DFT results

* C6H8P2O4S in P21/m: TASK (remark: doubtful) CBM effective mass 6.50 m_e
* MgCdSn₂Sb₄ in I4̄: hybrid DFT (HSE06) volume per atom 35 Å³/atom
* bcc Nb, uniaxial [001] strain of -1%: rev-vdW-DF2 volume per atom 18 Å³/atom [measured: unstrained Nb (Im-3m): volume = 18.56 Å³/atom (diffraction)]
* MnSn₂ in I4/mcm, biaxial ε_∥ = +2.4%, (110) plane: DFT (r2SCAN) theoretical E_gap 0.0 eV
* C₄H₁₂F₄O₂Se₂Sn₂ in P1̄, under 2 GPa: r²SCAN+D3(BJ) cell parameter a 5.404 Å, cell length b 7.388 Å, unit cell dimension c 7.575 Å, mass per unit volume 3.411 g cm⁻³, avg. NN distance r_NN 1.407 Å, shortest O–neighbor distance in the first coordination shell 1.714 Å
* Co₂CuAl₃ in P3m1: TPSS magnetic moment 0.5 μB/atom
* CsPbI₃ in Cmcm: DFT (PBEsol) volume per atom 44 Å³/atom [measured: CsPbI3 (Pnma): volume = 47.46 Å³/atom (295 K, diffraction)]
* Hg₂Cd₃Se₄Te in Imm2, +2% biaxial (100) strain at constant perpendicular cell length: SOGGA11 theoretical minimum vertical band gap 0.649 eV